Calculated properties

rhombohedral KNbO3 (R3m) (-1.6% uniaxial strain along [11-20]) was studied in HSE06@PBE, where its theoretical Eg equals 3.92 eV.
orthorhombic TiMoS5 (Pmn21) (under 3 GPa) was studied in GFN1-xTB (tight binding), where its V/N equals 19.8 Å3/atom.
rhombohedral InB3P2Sb2 (R3m) was studied in DFT-PBE, where its V/N equals 18.5 Å3/atom.
orthorhombic SnGe (Imm2) (uniaxially strained by +2% along [010], zero transverse strain) was studied in DFT (r2SCAN), where its mean density of states in a window of roughly ±0.2 eV centred on EF equals 0.063 states/eV per atom, its strain-induced change in total energy equals 3.291 meV/atom and its uniaxial stress (tension positive) equals 1.935 GPa.
Within DFT-PBE, Ba2ZnSb2 (Ibam) is found to have a V/N of 36.0 Å3/atom. Experimentally, Ba2ZnSb2 (Ibam) has a volume of 35.37 Å³/atom (200 K, diffraction).
CdSe (Fm-3m) was studied in DFT (LDA), where its ν_VRH equals 0.319, its aggregate compressional wave velocity VP equals 4.090 km/s, its aggregate shear-wave velocity VS equals 2.110 km/s and its ΘD (elastic) equals 252.0 K. When CdSe (P63mc) is measured, the Poisson's ratio is 0.37, the longitudinal speed of sound is 3.63 km/s, the transverse speed of sound is 1.622 km/s (polycrystal, 295 K, ultrasonic pulse-echo) and the Debye temperature is 181 K.
Within DFT-PBE, triclinic Y4MnCuTi2O12 (P-1) (ε_biax = -1.5% in the (001) plane) is found to have a lattice parameter a of 5.253 Å, a b of 5.678 Å, a c-axis length of 7.726 Å, a calculated density of 5.495 g cm⁻³, a ⟨dNN⟩ of 2.010 Å and a distance from manganese to the closest atom in its first coordination shell of 1.901 Å.
orthorhombic Pb2ZrGeO6 (Pmm2) was studied in PBE+D3(BJ), where its lattice parameter a equals 3.941 Å, its b equals 7.658 Å, its c-axis length equals 4.561 Å, its calculated density equals 8.134 g cm⁻³ and its ⟨dNN⟩ equals 2.007 Å.
Within PBE+U, trigonal LiLuCr3O8 (P3m1) is found to have a lattice parameter a of 5.817 Å and a c-axis length of 4.879 Å.
Within DFT (r2SCAN), Ru3Ir (Pmm2) (+1.5% biaxial strain in the (010) plane) is found to have a lattice parameter a of 2.756 Å, a b of 4.258 Å, a c-axis length of 4.780 Å, a calculated density of 14.67 g cm⁻³, a ⟨dNN⟩ of 2.655 Å and a distance from iridium to the closest atom in its first coordination shell of 2.661 Å.
Within PET-OMat-S (machine-learned potential), cubic Ni2ZnPb (Fm-3m) is found to have a bulk modulus of 111 GPa.
Within MACE-MPA-0 (machine-learned potential), Zn2ScAl3O8 (Cm) is found to have a V/N of 10.8 Å3/atom.
A 2D form of HfO2 was studied in DFT-PBE, where its theoretical Eg^dir equals 5.027 eV.
Within DFT-PBE, orthorhombic SnGeO4 (Pmn21) (+2% biaxial strain parallel to (010), zero out-of-plane strain) (remark: doubtful: the gap is so narrow that the bands may be inverted) is found to have a hole conductivity effective mass (directional harmonic mean) of 1.968 mₑ.
LaScInN3 (Imm2) was studied in AM05 (remark: doubtful: the gap is so narrow that the bands may be inverted), where its hole conductivity effective mass (directional harmonic mean) equals 0.620 mₑ.
Within MACE-MPA-0 (machine-learned potential), rhombohedral InGa2AlO6 (R3) is found to have a formation energy per atom of -2.18 eV atom⁻¹.
Within mBJ, monoclinic Ge5HfN8 (Pm) (remark: doubtful) is found to have a hole conductivity effective mass (directional harmonic mean) of 1.711 mₑ.
Within PBE0, monoclinic SnGe3Se4 (Pm) (ε_biax = -1.5% in the (001) plane) is found to have a theoretical Eg^dir of 1.836 eV.
MgZn5O6 (Cm) (+2.4% uniaxial strain along [100]) was studied in MACE-MPA-0+D3(BJ) (machine-learned potential), where its V/N equals 12.2 Å3/atom.
Within DFT-PBE, Au (Fm-3m) is found to have a V/N of 18.3 Å3/atom. In the lab, Au (Fm-3m) shows a volume of 16.88 Å³/atom (293 K, diffraction).
tetragonal Fe6PtNi (P4/mmm) (ε_biax = -2.25% in the (110) plane) was studied in DFT-PBEsol, where its theoretical Eg equals 0.00 eV.
Within EAM (force field), hexagonal Mg2Ni (P6222) (+1.5% biaxial strain in the (10-10) plane) is found to have a V/N of 19.5 Å3/atom. Experimentally, unstrained Mg2Ni (P6222) has a volume of 17.25 Å³/atom (diffraction).
zinc-blende ZnTe was studied in DFT-PBEsol (remark: doubtful), where its static dielectric constant κ equals 11.5. When ZnTe (F-43m) is measured, the static permittivity is 10.3 (zincblende).
alpha-GeSe (Pnma) was studied in GW (G₀W₀@PBEsol), where its theoretical Eg^dir equals 1.176 eV. As measured, it has a smallest direct gap of 1.21 eV (orthorhombic layered, 300 K, photoreflectance).
monoclinic GaAl2N3 (Cm) (-3.6% uniaxial deformation along [100]) was studied in DFT-PBE, where its theoretical Eg equals 3.16 eV. In experiments on GaAl2N3 (alloy, P63mc), the band gap is 4.87 eV (film, optical transmittance and reflectance).
Within DFT (r2SCAN), scheelite-type ThGeO4 (ε_biax = +0.75% in the (001) plane) is found to have a lowest zone-center optical phonon frequency (negative if imaginary) of 112.3 cm-1, an average high-frequency dielectric constant of 4.120, a directionally averaged long-wavelength refractive index of 2.030 and a birefringence n∥ − n⊥ relative to the optic axis of -0.005. When unstrained ThGeO4 (I41/amd) is measured, the refractive index is 1.954 (at 589 nm, along c, polarizing microscope).
trigonal Ti4In2CO (P-3m1) (ε_biax = -1.5% in the (0001) plane) was studied in DFT (LDA), where its mean density of states in a window of roughly ±0.2 eV centred on EF equals 0.522 states/eV per atom.
rhombohedral WSTe (R3m) was studied in PBE+D3(BJ), where its theoretical Eg^dir equals 1.655 eV.
Within DFT (r2SCAN), Pb2Zn2S3Se (P3m1) (on the lattice of Cd2Zn2S3Se) is found to have a hole conductivity effective mass (directional harmonic mean) of 0.946 mₑ.
Within PET-MAD-S 1.6 (machine-learned potential), cubic Sc3AlN4 (Pm-3m) (remark: without LO-TO splitting) is found to have a highest optical phonon frequency at Γ of 561 cm-1.
Within DFT-PBEsol, β-Si3N4 (P63/m) (ε_biax = -1.6% in the (0001) plane) is found to have a lowest zone-center optical phonon frequency (negative if imaginary) of 161.8 cm-1 and an average high-frequency dielectric constant of 4.283. Measurements on unstrained Si3N4 (P63/m) find an electronic permittivity of 4.
rock-salt AgBr (Fm-3m) was studied in MACE-MPA-0 (machine-learned potential), where its V/N equals 25.0 Å3/atom. In experiments on it, the volume is 24.04 Å³/atom (diffraction).